Simulation summary

rVV10 predicts that ScGe2SbS5 [P3m1] has an average volume per atom of 22.2 Å³/atom.
PBEsol gives WTa6 [Fmmm] an average volume per atom of 17.4 Å³/atom.
SevenNet-0 (machine-learned potential) gives La3TiAl2O9 [Cmmm] an average volume per atom of 11.5 Å³/atom.
PET-OMat-S (machine-learned potential) predicts that GeSi5 [P3m1] has an average volume per atom of 20.9 Å³/atom.
rVV10 gives MgGe2SiO5 [P3m1] an average volume per atom of 13.5 Å³/atom.
PET-OMat-S (machine-learned potential) predicts that AgCuNiSn [Pmm2] has an average volume per atom of 15.5 Å³/atom.
SCAN gives spinel MgGa2O4 [Fd-3m] an average volume per atom of 10.3 Å³/atom.
PET-OMat-S+D3(BJ) (machine-learned potential) gives alpha-trisilicon tetranitride (-2.4% [0001] uniaxial strain) an average volume per atom of 10.3 Å³/atom. In experiments on unstrained Si3N4 (P31c), the volume is 10.49 Å³/atom (diffraction).
r2SCAN predicts that CdO (cadmium(II) oxide) [P4_2/mnm] has an average volume per atom of 17.0 Å³/atom. As measured, CdO (Fm-3m) has a volume of 12.94 Å³/atom (diffraction).
r2SCAN predicts that Si3As4 [Fd-3m] has an average volume per atom of 19.8 Å³/atom.
PBE predicts that LaYO3 (lanthanum yttriate) [P3m1] has an average volume per atom of 15.2 Å³/atom.
PBEsol predicts that PdCd2Zn [Pmm2] has an average volume per atom of 16.7 Å³/atom.
PET-OMat-S (machine-learned potential) gives PbSSeSn [P4/mmm] an average volume per atom of 27.6 Å³/atom.
PBE predicts that tetragonal lead titanium oxide [P4mm] (+3.6% [001] uniaxial strain) has an average volume per atom of 14.4 Å³/atom. Experiment gives unstrained PbTiO3 (P4mm) a volume of 12.62 Å³/atom (298 K, diffraction).
LDA predicts that Mn3GaN [Pm-3m] has an average volume per atom of 10.1 Å³/atom. Experimentally, it has a volume of 11.85 Å³/atom (diffraction).
PBE+D3(BJ) predicts that In4S2SeTe [P3m1] (+1.5% biaxial strain parallel to (0001)) has an average volume per atom of 29.7 Å³/atom.